We ran LDA on a substitutional germanium impurity at the carbon site in B6 C1 in R-3m (1 in 8) (remark: doubtful: it includes the strain energy of another functional's geometry) and found that its ΔE<sub>sub</sub> is 0.76 eV. We ran PET-OMat-S (machine-learned potential) on a substitutional cobalt impurity at the silver site in chalcopyrite AgGaSe<sub>2</sub> (1 in 8) and found that its ΔE<sub>sub</sub> is 0.92 eV. In experiments on undoped CuInS2 (chalcopyrite, I-42d), the band gap is 1.53 eV (single crystal, 300 K, spectroscopic ellipsometry). We ran HSE06 on a substitutional lithium impurity at the copper site in chalcopyrite CuInS<sub>2</sub> (1 in 8) and found that its computed widest gap in the density of states around E<sub>F</sub> is 1.357 eV and its computed HOMO-LUMO gap is 1.357 eV. When As1 Co1 Cu1 Lu1 P1 in C222<sub>1</sub> is calculated with SevenNet-l3i5 (machine-learned potential) (remark: doubtful: it relaxed to a cell whose proportions differ from the given one's by over 8%), the transverse sound velocity v<sub>t</sub> of the polycrystalline aggregate is 1.479 km s⁻¹ and the θ<sub>D</sub> from elastic constants is 201.8 K.